Calculated properties

Ag3 V1 in Pm-3m by r2SCAN → atomic volume 17.3 A^3/atom
In5 N2 Sb3 in Imm2, under uniaxial strain of -0.8% in the [010] direction by PET-OMAD-S (machine-learned potential) → atomic volume 23.0 A^3/atom
CaMgO4 in P-1, P-1 order with 58% unlike pairs by MACE-MPA-0 (machine-learned potential) → atomic volume 11.6 A^3/atom
MgHfPtZn in P42/mmc, +2.4% biaxial strain in the (001) plane by HSE06 → atomic volume 17.7 A^3/atom
CdI2-type titanium ditelluride, ε_biax = -1% in the (11-20) plane by rVV10 → atomic volume 27.7 A^3/atom; vs observed: unstrained TiTe2 (P-3m1): volume 26.76 Å³/atom (diffraction)
Li2AuSb in F-43m, +0.75% uniaxial strain along [110] by PBEsol → atomic volume 17.3 A^3/atom; vs observed: unstrained Li2AuSb (F-43m): volume 16.71 Å³/atom (diffraction)
Au1 Mg1 Zr1 in P4/nmm by r2SCAN → atomic volume 20.1 A^3/atom
Fe1 Hf4 Zn3 in P4/mmm, AFM, alternating (110) planes by PBEsol → atomic volume 16.6 A^3/atom
Ag1 Al1 Sr2 in P2_1/m by PET-OMat-S (machine-learned potential) (remark: doubtful: it relaxed to a cell whose proportions differ from the given one's by over 8%) → atomic volume 33.3 A^3/atom
Mg2AlNbO6 in Fm-3m by revTPSS → atomic volume 11.1 A^3/atom
SiF4 (silicon tetrafluoride) in C2/c by r²SCAN+D3(BJ) (remark: doubtful) → atomic volume 13.6 A^3/atom; vs observed: SiF4 (I-43m): volume 15.83 Å³/atom (diffraction)
Ag3 Bi2 Ce1 in P-3m1 by rMS-RPBEl → atomic volume 24.4 A^3/atom